r2SCAN, quasi-harmonic to first order gives ferruccite (sodium fluoroborate) in Cmcm, orthorhombic an α_V/3 at room temperature (r2SCAN) of 48.8 10⁻⁶/K and a r2SCAN Grüneisen parameter γ at room temperature of 1.54. Experimentally, it has a linear thermal expansion coefficient of 84.3 10⁻⁶/K (293 to 513 K, synchrotron powder XRD). r2SCAN, quasi-harmonic to first order gives elpasolite Cs2NaScF6 an α_V/3 at room temperature (r2SCAN) of 30.1 10⁻⁶/K and a r2SCAN Grüneisen parameter γ at room temperature of 1.63. r2SCAN, quasi-harmonic to first order predicts that the barium copper titanium selenide BaCu2TiSe4 in P2/c, monoclinic has an α_V/3 at room temperature (r2SCAN) of 15.8 10⁻⁶/K, a mean linear CTE (300–1000 K, r2SCAN) of 16.2 10⁻⁶/K, a r2SCAN Grüneisen parameter γ at room temperature of 1.18 and an α_V B_T (300 K, r²SCAN) of 1.72 MPa/K. r2SCAN+rVV10, quasi-harmonic to first order gives BiB3O6 in C2 an α_V/3 at room temperature (r2SCAN) of 13.1 10⁻⁶/K, a mean linear CTE (300–1000 K, r2SCAN) of 14.3 10⁻⁶/K, a r2SCAN Grüneisen parameter γ at room temperature of 0.53 and an α_V B_T (300 K, r²SCAN) of 1.15 MPa/K. Experimentally, BiB3O6 (C2) has a linear thermal expansion coefficient of 50.4 10⁻⁶/K (along b, 298.15 to 572.65 K, principal coefficient α2).